We ran r2SCAN meta-GGA on BaFe2Si2 in I4/mmm and found that its volume is 19.1 Å³ per atom. When Pb₄SnTe₅ in #71 is calculated with r2SCAN meta-GGA, the volume is 34.4 Å³ per atom. We ran EAM (force field) on cubic ZrAl₃ and found that its volume is 18.4 Å³ per atom. In the lab, ZrAl3 (I4/mmm) shows a volume of 17.34 Å³/atom (diffraction). When Nb₄Co₃ in #191 is calculated with PET-OMat-S (machine-learned potential), the volume is 14.8 Å³ per atom. When Cu₂ZnSnS₄ in #121 is calculated with HSE06 hybrid DFT, the volume is 20.2 Å³ per atom. Experiment gives Cu2ZnSnS4 (I-4) a volume of 20.02 Å³/atom (293 K, diffraction). We ran MACE-MPA-0 (machine-learned potential) on Ru5Pt3 in C2/m and found that its volume is 14.4 Å³ per atom. When CuAsTe₃ in #36 is calculated with MACE-MPA-0 (machine-learned potential), the volume is 28.9 Å³ per atom. We ran r2SCAN meta-GGA on CrIr₅ in #38 and found that its volume is 13.8 Å³ per atom.